Simulation summary

| formula | symmetry | system | functional | remark | result | experiment |
|---|---|---|---|---|---|---|
| K2S | Fm-3m | - | revTPSS | - | calculated band gap 2.61 eV | - |
| Heusler GaVMn2 | No. 225 | - | HSEsol | - | length of lattice vector a 6.133 Å | a = 5.905 Å (polycrystal, X-ray diffraction) |
| pyrite-type MnTe2 | Pa-3 | - | SCAN | in its own antiferromagnetic order | total magnetic moment per atom 0.00 Bohr magnetons per atom | - |
| hcp Ho | - | - | r²SCAN+D3 | 4f moments left out | total magnetic moment per atom 0.59 Bohr magnetons per atom | saturation moment per atom 10.34 μB (hcp, 0 K) |
| sulvanite VCu3S4 | No. 215 | - | B3LYP | - | volume 21.6 Å3/atom | volume 19.59 Å³/atom (diffraction) |
| AlTa4C3 MAX phase | - | - | BEEF-vdW | - | isotropic shear modulus 152 GPa; isotropic Young's modulus 377 GPa; ν_iso 0.235; c11 441 GPa; c12 149 GPa; c13 146 GPa | shear modulus 132 GPa (β, 413 MAX phase), Young's modulus 324 GPa, Poisson's ratio 0.23 (β) |
| Heusler Ni2HfAl | Fm-3m | - | r²SCAN+D4 | - | total magnetic moment per atom 0.00 Bohr magnetons per atom | - |
| cubic GeTe | - | - | r²SCANh | - | calculated band gap 0.41 eV | GeTe (amorphous): optical gap 0.52 eV (298 K, photon energy where absorption coefficient is 100 cm-1) |
| La10OSe14 | No. 142 | - | vdW-DF3-opt2 | - | ΔHf -2.21 eV/atom | - |
| Ga2Y | No. 191 | - | RPBE | - | volume 21.8 Å3/atom | volume 21.10 Å³/atom (diffraction) |
| LaOs4Sb12 | Im-3 | - | BLYP | - | length of lattice vector a 9.626 Å | a = 9.308 Å |
| OsNaO3 | No. 62 | - | r²SCAN | - | bulk modulus B 169 GPa | bulk modulus 152 GPa (orthorhombic perovskite, synchrotron XRD compression to 41 GPa) |
| VMg2BiO6 | No. 62 | - | PBE | of the electrons alone, at long wavelengths | refractive index (RI) 1.99; Δn 0.168 | - |
| rocksalt RbI | - | - | optB88-vdW | - | length of lattice vector a 7.312 Å | a = 7.33 Å (rock salt, 298 K) |
| MoVO5 | No. 85 | - | r²SCAN+D3 | D3 may have made this false | ΔHf -2.31 eV/atom | - |
| dolomite (CaMgC2O6) | - | - | vdW-DF-cx | - | ΔHf -2.26 eV/atom | formation enthalpy -2324.5 kJ/mol, or -2.4092 eV/atom (dolomite, 298 K) |
| zinc-blende CdTe | F-43m | - | BEEF-vdW | - | length of lattice vector a 6.678 Å | a = 6.477 Å |
| 1T-TiTe2 | - | - | r²SCAN+D3 | - | volume 27.0 Å3/atom | volume 26.76 Å³/atom (diffraction) |
| Tl-2212 (Cu2CaBa2Tl2O8) | - | - | rev-vdW-DF2 | - | ΔHf -1.67 eV/atom | - |
| Fe2P | P-62m | - | optB88-vdW | - | volume 11.2 Å3/atom | volume 11.46 Å³/atom (diffraction) |
| Ga3Pr3Ge2O10S3 | No. 190 | geometry optimized with r2SCAN | r²SCAN with independent particles and HSE06's gap, where absorption reaches 1 per μm | 4f levels left out | calculated optical bandgap 4.61 eV | - |
| MnP-type PdGe | Pnma | - | SCAN | - | length of lattice vector a 5.736 Å; unit-cell edge length b 3.550 Å; c 6.219 Å | a = 5.8, b = 3.5 Å (powder, X-ray diffraction, on the paper's own axes) |
| ZnNa2Ge2Se6 | No. 140 | - | PBE0 | - | volume 27.0 Å3/atom | volume 25.62 Å³/atom (293 K, diffraction) |
| ScAlO3 perovskite | Pnma | - | vdW-DF2 | - | isotropic shear modulus 110 GPa; isotropic Young's modulus 277 GPa; ν_iso 0.262; c11 399 GPa; c12 138 GPa; c13 112 GPa | shear modulus 140 GPa (perovskite, isotropic aggregate) |
| AuHf2 | No. 139 | - | PBE0 | - | ΔHf -0.45 eV/atom | - |
| HoPO4 | I41/amd | - | SCAN | - | ΔHf -3.34 eV/atom | formation enthalpy -1972 kJ/mol, or -3.406 eV/atom (powder, 298.15 K, oxide-melt solution calorimetry) |
| NbGdBa2O6 | No. 87 | - | r²SCAN, with HSE06's ε∞ | with the DFT code's ε∞ | static k value 45.3 | static permittivity 40 (Hakki-Coleman resonator) |
| A15 AuNb3 | - | - | BEEF-vdW | - | total magnetic moment per atom 0.00 Bohr magnetons per atom | - |
| rock-salt CrN | Fm-3m | on the r2SCAN structure | G0W0@HSE06 | - | calculated band gap 1.51 eV | - |
| chalcopyrite MgSiP2 | I-42d | - | optB86b-vdW | - | volume 20.9 Å3/atom | volume 20.65 Å³/atom (diffraction) |
| cubic Laves phase Ir2Ho | - | - | BLYP | - | ΔHf -0.91 eV/atom | - |
| MnP-type IrSi | No. 62 | - | r²SCAN | - | volume 14.1 Å3/atom | volume 13.99 Å³/atom (diffraction) |